Computed values

| crystal | space group | method | remark | enthalpy of formation [eV/atom] | experiment |
|---|---|---|---|---|---|
| rhombohedral CsAlS2 | R-3m | HSE | - | -1.2 | - |
| monoclinic In6N2P3Sb | Pm | HSE | doubtful: it includes the strain energy of another functional's geometry | 0.0 | - |
| KNaPo | P4/nmm | vdW-DF-cx | - | -0.9 | - |
| tetragonal tantalum disulphide | P4_2/mnm | RPA@r²SCAN | - | -1.1 | TaS2 (P63/mmc): formation enthalpy = -354 kJ/mol (powder, Kubaschewski's thermochemical tables) |
| monoclinic CuRuBr6 | C2/m | rev-vdW-DF2 | doubtful | -0.5 | - |
| Mg2AlNbO6 | Fm-3m | r²SCAN | - | -2.7 | - |
| Mg4SSe2Te | Ama2 | DFT-LDA | - | -1.2 | - |
| tetragonal NiIn4 | I4/mmm | PET-OMat-S (machine-learned potential) | - | 0.0 | - |
| orthorhombic Ag4Cl2IBr | Ama2 | HSE | - | -0.6 | - |
| tetragonal Sc2CdGa2 | P4/mbm | SevenNet-l3i5 (machine-learned potential) | - | -0.5 | - |
| orthorhombic CoRuAg14 | Cmmm | GGA-PBEsol | - | 0.2 | - |
| trigonal Ag7Si2 | P-3m1 | PET-OMat-S (machine-learned potential) | - | 0.2 | - |